Formula  Symmetry  Case  lab value  Method  Result
orthorhombic C$_5$H$_5$NO$_3$  No. 62  -  -  HSE06+D3(BJ)  computed smallest direct gap 5.128 eV
orthorhombic Hf$_3$O$_8$Zr  No. 38  (001) plane strained biaxially by +1%  -  HISS  computed smallest direct gap 6.960 eV
orthorhombic Cd$_5$S$_3$Se$_2$  No. 71  +1.5% [001]/[100] shear strain  -  HSE  computed smallest direct gap 0.903 eV; energy relative to the unstrained cell 0.581 meV/atom; shear stress 0.571 GPa
trigonal GaIn$_3$S$_4$  No. 156  keeping the In$_3$GaSe$_4$ lattice  -  HSE  computed smallest direct gap 1.132 eV
trigonal Pb$_3$STe$_2$  No. 156  -  -  GGA-PBEsol  computed smallest direct gap 0.689 eV
monoclinic Rb$_2$SeTeTl$_2$  No. 15  keeping the Cs$_2$Rb$_2$TeSe lattice  -  HSE  computed smallest direct gap 1.657 eV
BaP2HfO6  R-3  -  -  HSE  computed smallest direct gap 3.829 eV; hole mass (harmonic mean over directions) 0.787 m_e
GaAl3SbAs3  P3m1  +2.4% biaxial strain in the (0001) plane, other dimensions held  -  SCAN0  computed smallest direct gap 1.287 eV
monoclinic C$_{26}$H$_{16}$O$_2$  No. 14  +3% (010) biaxial strain, out-of-plane dimension fixed  -  B1WC  computed smallest direct gap 2.769 eV
HfTeHI  R3m  +4.5% shear strain between [1-100] and [0001]  -  DD-PBE0  computed smallest direct gap 2.570 eV
ferroelectric orthorhombic zirconia  -  +1.5% [010]/[100] shear strain  unstrained ZrO2 (monoclinic, P21/c): smallest direct gap = 5.3 eV (electron energy loss spectroscopy)  mBJ  computed smallest direct gap 4.960 eV
monoclinic C$_2$N$_4$O$_4$S$_3$  No. 15  at a pressure of 1.5 GPa  -  DSH  computed smallest direct gap 3.802 eV
tetragonal strontium molybdate  No. 140  -  -  HSE  computed smallest direct gap 4.265 eV
fluorite calcium fluoride  -  (110) plane strained biaxially by +3%  unstrained CaF2 (Fm-3m): smallest direct gap = 12.1 eV (far-UV reflectance)  HSE03  computed smallest direct gap 9.008 eV; hole mass (harmonic mean over directions) 1.976 m_e
orthorhombic Cl$_2$O$_2$Se  No. 43  -  -  PBEsol+D3  computed smallest direct gap 2.404 eV
K2NiF4-type dicalcium silicate  No. 139  -  -  B3LYP  computed smallest direct gap 7.309 eV
orthorhombic CaPbS$_3$Zn  No. 63  -  -  HSE  computed smallest direct gap 2.926 eV
monoclinic Br$_4$LiY  No. 10  uniaxially strained by +2% along [010]  -  LDA (VWN)  computed smallest direct gap 2.980 eV
tetragonal Ca$_3$O$_6$Sc$_2$  No. 139  keeping the Ca$_3$Al$_2$O$_6$ lattice  -  mBEEF  computed smallest direct gap 3.725 eV
cubic GeMnRhZr  No. 216  -  -  HSE  computed smallest direct gap 1.562 eV; shear modulus (Hill average) 105.5 GPa; Young's modulus (Hill average) 269.1 GPa; elastic constant C11 336.9 GPa; elastic constant C12 130.5 GPa; elastic constant C44 107.1 GPa
Ag2MgSiS2Se2  C2  -  -  HSE  computed smallest direct gap 2.298 eV
rhombohedral AlGa$_3$N$_3$P  No. 160  -  -  GW (G₀W₀@HSE06)  computed smallest direct gap 1.297 eV
CaGaNO  Pca21  -  -  r²SCAN  computed smallest direct gap 2.255 eV
triclinic sulfur  No. 2  at a pressure of 1 GPa  -  HSE12  computed smallest direct gap 3.441 eV; median energy of the optical transitions 6.999 eV
SrSn2Se3  Immm  -2.4% uniaxial strain along [010]  -  HSE  computed smallest direct gap 1.002 eV; energy relative to the unstrained cell 7.013 meV/atom; uniaxial stress, positive in tension -3.358 GPa
tetragonal AsInS$_4$  No. 82  -  -  HISS+SOC  computed smallest direct gap 4.112 eV; hole mass (harmonic mean over directions) 0.946 m_e; shear modulus (Hill average) 11.28 GPa; Young's modulus (Hill average) 28.01 GPa; elastic constant C11 31.19 GPa; elastic constant C12 2.75 GPa
K2HfHF5  Amm2  -  -  B3PW91  computed smallest direct gap 7.071 eV; median energy of the optical transitions 13.81 eV
rhombohedral GaInMgO$_4$  No. 160  (0001) plane strained biaxially by +1.6%  -  revTPSS  computed smallest direct gap 2.081 eV
BiSF  P63mc  on the lattice of BiSeF  -  TASK  computed smallest direct gap 2.741 eV
monoclinic C$_6$H$_4$FNO  No. 4  -  -  GW (G₀W₀@r²SCAN)  computed smallest direct gap 2.293 eV
monoclinic S$_6$Se$_2$Sn$_3$Ti  No. 5  -  -  r²SCAN  computed smallest direct gap 0.512 eV
TiGeO4  I-4m2  -  -  GW (G₀W₀@PBE)  computed smallest direct gap 4.598 eV